Simulation summary

Q: What does r2SCAN give for a (100)-oriented orthorhombic HfPt₃Pd₄ surface (Immm, #71) (9.8 Å film)?
A: The theoretical Eg is 0.00 eV.

Task: estimate the HSE06 result for a (11-20)-oriented rhombohedral MgPb₄S₂Se₃ surface (R3m, #160) (4.2 Å film) (remark: doubtful: the cells may differ in a second way, such as a distortion that only some of them made, so their differences needn't come from the stated change).
Answer: theoretical Eg 2.69 eV

Task: estimate the HSEsol result for monoclinic Cd₅Hg₇S₁₂ (Pm, #6).
Answer: theoretical Eg 0.97 eV

Task: estimate the r2SCAN+SOC result for a (100)-oriented monoclinic Sr₂Pt₂Al₃ surface (C2/m, #12) (14.6 Å film).
Answer: theoretical Eg 0.00 eV

Q: What does HSE06 give for a (010)-oriented orthorhombic Ag₅Cu surface (Amm2, #38) (7.0 Å film)?
A: The theoretical Eg is 0.00 eV.

Q: What does HISS give for a (010)-oriented orthorhombic Pd₃NiZn₂ surface (Cmmm, #65) (6.3 Å film)?
A: The theoretical Eg is 0.00 eV.

Q: What does HSEsol give for B19 VPt (Pmma, #51)?
A: The theoretical Eg is 0.00 eV.

Task: estimate the HSE06+D3(BJ) result for monoclinic Ga₂Se₃ (C2/m, #12).
Answer: theoretical Eg 2.00 eV
In experiments on Ga2Se3 (Cc), the band gap is 2.28 eV (optical absorption edge).

Task: estimate the r2SCAN result for a (001)-oriented orthorhombic Nb₆Mo₅Ru surface (Immm, #71) (6.8 Å film).
Answer: theoretical Eg 0.00 eV

Task: estimate the HISS result for a (110)-oriented tetragonal Ta₅Fe surface (P4/mmm, #123) (6.7 Å film).
Answer: theoretical Eg 0.00 eV

Task: estimate the r2SCAN result for tetragonal Nb₂CoIrPb₂ (P-4m2, #115).
Answer: theoretical Eg 0.98 eV

Task: estimate the r2SCAN result for a (10-10)-oriented hexagonal TaAgS₂ surface (P6₃/mmc, #194) (14.2 Å film).
Answer: theoretical Eg 0.00 eV

Task: estimate the HSE06 result for rhombohedral Ir₃TeS (R3, #146).
Answer: theoretical Eg 0.00 eV

Task: estimate the HSEsol result for monoclinic SnSeTe (P2₁/m, #11).
Answer: theoretical Eg 0.00 eV

Task: estimate the HSE06 result for monoclinic Sr₄Li₄Cu₃AgO₈ (Pm, #6).
Answer: theoretical Eg 3.21 eV

Q: What does HSE06 give for a (0001)-oriented hexagonal Mn₃Fe surface (P6₃/mmc, #194) (11.7 Å film)?
A: The theoretical Eg is 0.00 eV.